- CsCl-type ScAg: r2SCAN (remark: not checked against measurements) electron-phonon mass enhancement parameter λ 0.386, transport electron-phonon coupling constant λ_tr 0.492, logarithmic average phonon frequency ω_log 10.2 meV
- Mg2Ni3Si (space group R-3m): PBEsol (remark: not checked against measurements) electron-phonon mass enhancement parameter λ 0.144, transport electron-phonon coupling constant λ_tr along a 0.157, transport electron-phonon coupling strength λ_tr for current along c 0.164, logarithmic average phonon frequency ω_log 23.0 meV
- D022 Al3Ti, Al3Ti-type structure: r2SCAN (remark: not checked against measurements) electron-phonon mass enhancement parameter λ 0.171, transport electron-phonon coupling constant λ_tr along a 0.189, transport electron-phonon coupling strength λ_tr for current along c 0.168, logarithmic average phonon frequency ω_log 30.8 meV
- cubic LiRhGa2 intermetallic (space group Fm-3m): r2SCAN (remark: not checked against measurements) electron-phonon mass enhancement parameter λ 0.783, transport electron-phonon coupling constant λ_tr 0.827, logarithmic average phonon frequency ω_log 10.1 meV [measured: electron–phonon coupling constant 0.52 (polycrystal, by McMillan's formula, inverted McMillan formula from Tc and the Debye temperature)]